Formula	Method	Volume [Å³/atom]	experiment
wurtzite indium monoantimonide	DFT (LDA)	34	InSb (F-43m): volume 33.98 Å³/atom (diffraction)